Calculations on SnGe2Si3N8 in Pm (+1.2% biaxial strain in the (010) plane) with PET-MAD-S 1.6 (machine-learned potential) yield a V/N of 12.1 Å^3/atom. Calculations on theta-TaN in P-6m2 (+0.5% biaxial strain in the (0001) plane) with PBE+SOC yield a DOS within ~0.2 eV of EF of 0.022 states/eV per atom. With DFT-PBEsol, we obtain for C15 Ir2Y in #227 ((001) in-plane biaxial strain of -1.5%, no out-of-plane cell relaxation) a mean distance to the closest neighbouring atom of 2.761 Å, a minimum distance from Y to its nearest neighbors of 3.064 Å and a longest Y–neighbour distance in the first coordination sphere of 3.212 Å. With DFT-PBEsol, we obtain for Ni4O5 in #63 a V/N of 8.6 Å^3/atom. With DFT-PBE, we obtain for ZrCrNbN3 in Imm2 a DOS within ~0.2 eV of EF of 0.501 states/eV per atom, a DOS spin polarization near EF of 25.94 % and a maximum spin magnetic moment on a single atom of 2.977 μB. Calculations on ordered In0.4Ga0.4Al0.2As in #160 (-2% uniaxial strain parallel to [1-100]) with DFT-PBE yield a unit cell dimension a of 4.131 Å, a unit-cell parameter c of 51.59 Å, a ρ_calc of 4.969 g/cc, a mean distance to the closest neighbouring atom of 2.515 Å, a minimum distance from As to its nearest neighbors of 2.470 Å and a longest As–neighbour distance in the first coordination sphere of 2.670 Å. Calculations on Nb2TaTiN4 in #123 with DFT-PBEsol yield a unit cell dimension a of 3.075 Å, a unit-cell parameter c of 8.656 Å, a ρ_calc of 9.546 g/cc and a mean distance to the closest neighbouring atom of 2.135 Å. Calculations on ordered Si0.5Ge0.5 in #156 with PW91 yield a formation energy from the elements of 0.03 eV per atom. Calculations on ZnBe3O4 in #38 ([001]–[010] shear strain: +3.6%) with DFT-PBEsol yield a CBM effective mass of 0.47 m_0. Calculations on In3BAs4 in Pm (+4.5% uniaxial strain along [010]) with DFT-PBE yield a unit cell dimension a of 6.762 Å, a length of lattice vector b of 4.283 Å, a unit-cell parameter c of 7.094 Å, a ρ_calc of 5.294 g/cc, a mean distance to the closest neighbouring atom of 2.403 Å and a minimum distance from B to its nearest neighbors of 2.087 Å. Calculations on dhcp Al in #194 with DFT-PBEsol yield a DOS within ~0.2 eV of EF of 0.406 states/eV per atom and an average vF of 12.97 10⁵ m/s. With DFT-PBE, we obtain for SnCdS2 in #129 a DOS within ~0.2 eV of EF of 0.206 states/eV per atom. With MACE-MPA-0 (machine-learned potential), we obtain for ordered HgSe0.5Te0.5 in #115 a V/N of 34.1 Å^3/atom. With SevenNet-l3i5 (machine-learned potential), we obtain for FeCrB2 in #109 a frequency of the lowest Γ-point optical mode (negative values denote imaginary frequencies) of 138.8 1/cm. Calculations on Ga3P2Sb in P3m1 with AM05 yield a formation energy from the elements of -0.24 eV per atom. With DFT-r2SCAN, we obtain for MgPd6Au in P4/mmm a V/N of 15.4 Å^3/atom. With DFT-PBE, we obtain for MnO in #12 a mean first-shell distance at the Mn site of 2.072 Å. With PET-OMat-S (machine-learned potential), we obtain for Ti3Hf2C2N3 in R3m a formation energy from the elements of -1.43 eV per atom. Calculations on HfTaC2 in #123 with DFT-PBE yield a V/N of 11.8 Å^3/atom. With DFT-PBE, we obtain for Al3GaIn2P6 in #8 (fixed In2GaAl3As6 cell) a mean distance to the closest neighbouring atom of 2.504 Å and a ⟨dNN⟩ (P site, 4-fold coordination) of 2.549 Å. Experimentally, unstrained LuF3 (Pnma) has a static permittivity of 9.629 (along b, 295 K, polarized infrared reflectance). With DFT-PBE, we obtain for LuF3 in #221 (fixed ScF3 cell) a static εr of 15.0. With PBE+U, we obtain for GaCuOSe in #156 a DOS within ~0.2 eV of EF of 0.378 states/eV per atom. Calculations on AlLaS3 in #119 with DFT-PBEsol yield a calculated direct gap Eg,dir of 0.478 eV. With PET-OMat-S (machine-learned potential), we obtain for ordered PdSi0.25Ge0.75 in #6 a Voigt–Reuss–Hill shear modulus of 43.80 GPa, a Hill-averaged Young's modulus of 117.8 GPa, a Poisson's ratio (Hill) of 0.345, a speed of sound (longitudinal, polycrystalline) of 4.642 km/s, a polycrystalline shear wave velocity of 2.259 km/s and an elastic Debye temperature θD of 298.4 K.